a (10-10)-oriented N3 V2 Zr1 surface (P-3m1, no. 164) (7.8 Å thick) was studied in MACE-MPA-0 (machine-learned potential), where its γ_surf equals 1.6 J m⁻².
Au1 Pt1 (R-3m, no. 166) was studied in DFT-PBEsol, where its near-Fermi-level density of states (DOS, window half-width ≈ 0.2 eV) equals 0.587 states/eV per atom and its mean magnitude of the group velocity on the Fermi surface equals 6.437 10⁵ m/s.
ordered InSe0.5S0.5 (Pmn21, no. 31) was studied in DFT-PBEsol, where its ΔEf equals -0.5 eV per atom.
NiAl (R-3m) was studied in DFT-r2SCAN, where its mean atomic volume equals 12 A^3/atom. Experiment gives NiAl (Pm-3m) a volume of 11.96 Å³/atom (diffraction).
Within DFT-PBE, a (1 0 0)-oriented ordered Cd0.2Zn0.8Te surface (I-4m2, no. 119) (4.4 Å thick) is found to have a γ_surf of 0.2 J m⁻².
a (1 0 0)-oriented Ni1 Si2 Ti1 surface (Pmn21, no. 31) (7.6 Å thick) was studied in revPBE (remark: doubtful: it includes the strain energy of another functional's geometry), where its γ_surf equals 1.2 J m⁻².
Oxygen on the nitrogen site (O_N) (site 1 of 2) in Ga2 N1 P1 (P3m1, no. 156) (on 1 of 8 sublattice sites) was studied in DFT-r2SCAN, where its ΔE_sub equals -1.6 eV.
Within DFT-PBEsol, a neutral vacant nitrogen site (Va_N) (next to 4 Si) in ordered Ge0.5Si2.5N4 (F-43m, no. 216) (28-site supercell) is found to have an average outward relaxation of the first-neighbor shell around the defect of 0.010 Å and a maximum change in position of a host atom of 0.059 Å.
Cd2 Hg8 S8 Se1 Te1 (Pm, no. 6) was studied in r²SCANh (remark: doubtful: the step to a band edge, which was taken from another method's bands, may not hold here), where its calculated band gap Eg equals 0.3 eV.
Ba2CaHfZr2O9 (Amm2) was studied in HSE06@PBE, where its calculated band gap Eg equals 5.2 eV.
A sheet of NbSe2 (P63/mmc) (3 layers) was studied in PBE+D3(BJ), where its work function Φ equals 5.6 eV. Measurements on NbSe2 (P63/mmc) find a work function of 5.9 eV.
Within DFT-PBEsol, C2 Ge1 Si2 Sn2 Ti1 (P3m1, no. 156) is found to have a near-Fermi-level density of states (DOS, window half-width ≈ 0.4 eV) of 0.447 states/eV per atom, a spin polarization near the Fermi level of 30.51 % and a maximum atom-resolved spin moment of 1.282 μ_B.
Within WC, a neutral vacant antimony site (Va_Sb) (site 1 of 2) in ordered AlP0.6Sb0.4 (R3m, no. 160) (40-site supercell) (remark: doubtful: the moment doesn't fit the electron count, so bands are partly filled on this k-mesh) is found to have a net spin magnetization integrated over the cell of 0.777 μ_B and a maximum atom-resolved spin moment of 0.161 μ_B.
The (110) surface of ScAg2Al (Fm-3m) (9.2 Å film) was studied in PET-OMat-S (machine-learned potential), where its γ_surf equals 1.1 J m⁻².
BaTiO3 (Amm2) was studied in DFT-PBEsol, where its lattice parameter along the a axis equals 3.954 Å, its b lattice parameter equals 5.655 Å and its c lattice constant equals 5.672 Å. In the lab, BaTiO3 (Amm2) shows a = 3.983, b = 5.675, c = 5.695 Å (diffraction, on the paper's own axes).
Within DFT (LDA), a (11-20)-oriented rhombohedral LiNbO3 surface (R3c, no. 161) (10.3 Å thick) is found to have an ionisation energy of 7.2 eV.